Computed values

Task: estimate the GGA-PBEsol result for the (11-20) surface of WC-type NbN in P-6m2 (4.4 Å film).
Answer: mean density of states in a window of roughly ±0.2 eV centred on EF 0.820 states/eV per atom

Task: estimate the PW91 result for the (0001) surface of hexagonal lanthanum trichloride in P63/m (film thickness 8.7 Å).
Answer: VBM depth below vacuum 7.18 eV

Q: What does GGA-PBEsol give for a Ge(Ga) center (site 2 of 3) in ordered Ga0.5Al0.5As in P3m1 (1 of 9 replaced)?
A: The energy of substitution is 1.19 eV.

Task: estimate the GGA-PBEsol result for a neutral Zr vacancy in monoclinic ZrO2 in P21/c (24-atom cell).
Answer: average outward displacement of the defect's nearest neighbors 0.218 Å and largest atomic shift in the host crystal 0.755 Å

When CdS (phase not stated) is measured, the band gap is 2.4 eV (direct, bulk).
Q: What does rev-vdW-DF2 give for cadmium monosulfide in P63mc?
A: The calculated widest band gap in the vicinity of the Fermi level is 0.906 eV and the calculated occupied-unoccupied gap is 0.906 eV.

Q: What does GGA-PBE give for ordered Sr0.5Ca0.5Br2 in R-3m?
A: The average volume per atom is 32.6 Å³/atom.

Q: What does vdW-DF give for a sheet of GeCr2SiTe6 in R3 (2 layers)?
A: The net magnetization is 0.60 μB/atom.

Task: estimate the GGA-PBEsol result for a neutral Ga(P) center (next to 1 Al and 3 Ga) in ordered Ga0.5Al0.5P in R3m (28-atom supercell) (remark: doubtful: the moment doesn't fit the electron count, so bands are partly filled on this k-mesh).
Answer: net μ_spin per cell 1.754 μ_B and highest spin magnetic moment among all atomic sites 0.268 μ_B

Task: estimate the rSCAN result for WIr3O8 in P2/m (remark: doubtful: it includes the strain energy of another functional's geometry).
Answer: E_f -1.24 eV/atom

When MoTe2 (P63/mmc) is measured, the ionisation energy is 4.9 eV ((0001) face, photoemission).
Q: What does rev-vdW-DF2 give for a sheet of 2H-MoTe2 in P63/mmc (2 layers)?
A: The VBM depth below vacuum is 5.07 eV.

Q: What does GGA-PBE give for the (110) surface of MnCoPd2 in Pmmm (film thickness 8.9 Å)?
A: The net magnetization is 1.62 μB/atom.

Task: estimate the GGA-PBEsol result for the (001) surface of niobium(IV) sulfide in P42/mnm (film thickness 6.6 Å).
Answer: mean density of states in a window of roughly ±0.2 eV centred on EF 0.657 states/eV per atom

Task: estimate the PET-MAD-S 1.6 (machine-learned potential) result for the (110) surface of face-centered cubic iridium (film thickness 5.5 Å).
Answer: surface energy γ 3.09 J/m²

Q: What does GGA-PBEsol give for Sn substituting for Zr in Hf3Zr2N5 in C2/m (1 in 6)?
A: The mean density of states in a window of roughly ±0.4 eV centred on EF is 0.286 states/eV per atom.

Task: estimate the r²SCAN result for a neutral Si(Ti) center (next to 8 Si and 4 V) in Ti2TaVSi4 in Pmm2 (32-atom supercell, referenced to the pure elements).
Answer: ΔEf 2.46 eV

When Co2Al5 (ε, P63/mmc) is measured, the formation enthalpy is -294 kJ/mol.
Task: estimate the PET-OMat-S (machine-learned potential) result for Co2Al5 in C2/m.
Answer: E_f -0.34 eV/atom

Task: estimate the GGA-PBEsol result for an Ag(Mg) center in KMgAs in P63mc (1 of 8 replaced).
Answer: energy of substitution 1.41 eV

In the lab, MgSiN2 (Pna21) shows a smallest direct gap of 6.35 eV (film, optical transmittance).
Q: What does HSE give for the (010) surface of orthorhombic magnesium silicon nitride (film thickness 13.0 Å)?
A: The calculated direct band gap is 4.439 eV.

Measurements on WS2 (R3m) find an ionisation energy of 5.74 eV (film, 1 layer).
Q: What does LDA give for a sheet of 2H-WS2 in P63/mmc (3 layers)?
A: The VBM depth below vacuum is 5.47 eV.

Q: What does GGA-PBE give for an ultrathin sheet of moly disulfide?
A: The EA is 4.11 eV.

Q: What does GGA-PBE give for an ultrathin sheet of ordered FeS0.5Se0.5 (remark: doubtful)?
A: The workfunction is 4.82 eV.

Task: estimate the RPBE result for an ultrathin sheet of MoSeTe in P-3m1 (thickness of 4 layers).
Answer: VBM depth below vacuum 4.75 eV

Task: estimate the GGA-PBE result for S substituting for N (next to 1 Si) in ZnSiN2 in R3m (1 in 14).
Answer: unit-cell edge length a 3.138 Å, c-axis length 15.86 Å, mean nearest-neighbor distance dNN of the dopant site 2.108 Å and change in average atomic volume 4.559 %

Q: What does GGA-PBEsol give for SrCaTi2O6 in I-42m?
A: The average volume per atom is 11.4 Å³/atom.